formula & space group & case & theory & remark & result & measured \\
\hline
MoW2N3 & P-6m2 & C-for-N substitution (next to 6 W), 1 out of 12 & MS2 & doubtful: it includes the strain energy of another functional's geometry & substitution energy -0.50 eV & - \\
CaRuO4 & I41/amd & Os substituting for Ru, 1 in 8 & DFT-r2SCAN & doubtful: two programs disagree under PBEsol & substitution energy -0.30 eV & - \\
calcite-type FeBO3 & R-3c & neutral B vacancy, 40-atom cell & DFT-PBEsol & - & net spin magnetization integrated over the cell 3 μB & - \\
Ta5B2Si & Fmmm & Ge-for-Si substitution, 1 out of 4 & DFT-r2SCAN & - & mean density of states in a window of roughly ±0.4 eV centred on E_F 0.305 states/eV per atom & - \\
Pd4Au5 & - & (100) film, about 8 Å thick ({110} on the underlying cubic axes) & DFT-HSE06 & - & mean density of states in a window of roughly ±0.2 eV centred on E_F 0.389 states/eV per atom & - \\
Co2NiCuAl4 & Amm2 & neutral Cu vacancy, 32-atom cell, from the pure elements & SevenNet-l3i5 (machine-learned potential) & - & E_f 0.02 eV & - \\
Sn2PbBa3O9 & P-3m1 & neutral Ba vacancy (site 2 of 2), pure-element reservoirs, 30-atom supercell & MACE-MPA-0 (machine-learned potential) & - & E_f 8.52 eV & - \\
Ir2Hf2La & I4/mmm & neutral Ir vacancy, pure-element reservoirs, 25-atom supercell & DFT-HSE06 & doubtful: it includes the strain energy of another functional's geometry & E_f 4.29 eV & - \\
clinoenstatite-type magnesium metagermanate & - & P-for-O substitution (site 2 of 3), 1 out of 24 & HISS & - & calculated largest energy gap near the Fermi level 2.429 eV; calculated gap between the highest occupied and lowest unoccupied levels 2.429 eV; net spin magnetization integrated over the cell 1 μB; largest on-site spin moment 0.401 μB & undoped MgGeO3 (Pbca): optical gap = 5.68 eV (polycrystal, 295 K, diffuse reflectance) \\
AlIn2As2Sb & I-4m2 & Se-for-As substitution, 1 out of 10 & DFT-HSE06 & - & calculated largest energy gap near the Fermi level 0.490 eV; calculated gap between the highest occupied and lowest unoccupied levels 0.000 eV & - \\
MnCo4AgSe8 & F-43m & - & MACE-MPA-0 (machine-learned potential) & - & heat of formation -0.32 eV atom⁻¹ & - \\
TiTaMo2 & P4mm & (110) surface, 6.7 Å film & DFT-r2SCAN & - & nearest-neighbor distance averaged over all atoms 2.677 Å; slab thickness d between the centres of the outermost atoms 4.399 Å; shortest interatomic distance 2.632 Å & - \\